| Formula | Symmetry | System | Theory | Volume [Å3/atom] | observed |
|---|---|---|---|---|---|
| LiGa2 | P6/mmm | - | MS2 | 16.5 | - |
| ordered Ga0.75Al0.25P0.75Sb0.25 | P3m1 | +3% biaxial strain in the (10-10) plane | GFN1-xTB (tight binding) | 24.3 | - |
| TiPt3Al2 | P-3m1 | - | PBE | 15.3 | - |
| BN | P-6m2 | started as WC type | LDA | 5.7 | BN (F-43m): volume = 5.91 Å³/atom (diffraction) |
| TiCoGa5 | P4/mmm | -1% uniaxial strain along [001] | PBE | 15.4 | - |
| Sc4In3YN8 | Pm | +0.8% biaxial strain in the (001) plane | PET-MAD-S 1.6 (machine-learned potential) | 12.3 | - |
| HTT La2CuO4 | - | - | PET-MAD-S 1.6 (machine-learned potential) | 13.3 | La2CuO4 (Cmce): volume = 13.58 Å³/atom (diffraction) |
| SrRuO3 | I4/mcm | -1.2% uniaxial strain along [100] | PBEsol | 11.9 | unstrained SrRuO3 (Pnma): volume = 12.08 Å³/atom (diffraction) |